First-principles data

When Sc3ZrCu2 (No. 123) is calculated with SG4, the volume is 19 Å3/atom.
When Mg2Pd2Ga (No. 71) is calculated with PET-OMat-S (machine-learned potential), the volume is 18 Å3/atom.
We ran r2SCAN-L on Cu6Ga2N (No. 225) and found that its volume is 12 Å3/atom.
We ran HISS on NiAlAs (No. 216) and found that its volume is 14 Å3/atom.
We ran PBEsol on In2AlN3 (No. 156) (at 15 GPa) and found that its volume is 13 Å3/atom.
We ran r²SCAN on HfSi3C4 (No. 115) and found that its volume is 12 Å3/atom.
We ran r²SCAN on Li2Na2HfTe4 (No. 21) and found that its volume is 53 Å3/atom.
We ran r²SCAN on Cd2ZnSeTe2 (No. 8) and found that its volume is 31 Å3/atom.
When ZrPd2P2 (P-3m1) is calculated with PET-OMat-S (machine-learned potential), the volume is 17 Å3/atom.
We ran LDA on Y6Pd2LiHg3 (No. 107) and found that its volume is 22 Å3/atom.
When Ta2MoLi (No. 123) is calculated with PET-MAD-S 1.6 (machine-learned potential), the volume is 16 Å3/atom.
When HfSeH2 (Pmn21) (+2% uniaxial strain along [100]) is calculated with HSE06, the volume is 12 Å3/atom.
When LaC (I-43m) is calculated with PBEsol, the volume is 28 Å3/atom.
When Mo2Ru2CoIrSi6 (No. 42) is calculated with HISS, the volume is 15 Å3/atom.
We ran TPSS on Al2GaAs3 (No. 146) and found that its volume is 23 Å3/atom.
We ran r²SCAN on L10 AgPd (1 + 1 superlattice) and found that its volume is 16 Å3/atom.
When SrPtGa2Si (No. 107) is calculated with PBEsol, the volume is 19 Å3/atom.
We ran PET-OMAD-S (machine-learned potential) on BaS3 (No. 63) and found that its volume is 29 Å3/atom. In the lab, BaS3 (P21212) shows a volume of 24.16 Å³/atom (diffraction).
When Mn2Ge (No. 194) (-0.5% biaxial strain in the (0001) plane) is calculated with PBEsol, the volume is 12 Å3/atom.
When V2ZnCu (P4mm) is calculated with PET-MAD-S 1.6 (machine-learned potential), the volume is 13 Å3/atom.
We ran LDA on KAlC2O6 (No. 148) and found that its volume is 11 Å3/atom.
We ran EAM (force field) on Ti3Cu4 (No. 139) (remark: doubtful: it relaxed to a cell whose proportions differ from the given one's by over 8%) and found that its volume is 14 Å3/atom. In experiments on it, the volume is 13.86 Å³/atom (diffraction).
When MoGe (No. 198) is calculated with HSE06, the volume is 15 Å3/atom.
We ran LDA on c-BP (-1% uniaxial strain along [110]) and found that its volume is 11 Å3/atom. Measurements on unstrained BP (F-43m) find a volume of 11.77 Å³/atom (diffraction).
We ran optB88-vdW on VIr2Ni2 (No. 12) and found that its volume is 13 Å3/atom.
We ran PBEsol+D3(BJ) on Ga4TeSeS2 (No. 8) and found that its volume is 23 Å3/atom.
We ran r²SCAN on Sn3Pb5 (P-43m) and found that its volume is 39 Å3/atom.
We ran PBEsol on Nb4N5 (I4/m) (-1.6% biaxial strain in the (001) plane) and found that its volume is 11 Å3/atom. In experiments on unstrained Nb4N5 (I4/m), the volume is 11.28 Å³/atom (diffraction).
We ran LDA on LaAlSn (No. 187) and found that its volume is 25 Å3/atom.
When MgHg3SeTe3 (No. 160) is calculated with PET-OMat-S (machine-learned potential), the volume is 35 Å3/atom.
When PtAuNi2Si2 (No. 156) is calculated with PET-OMat-S (machine-learned potential), the volume is 14 Å3/atom.
When Cs2PdF3Cl (Amm2) is calculated with AM05, the volume is 26 Å3/atom.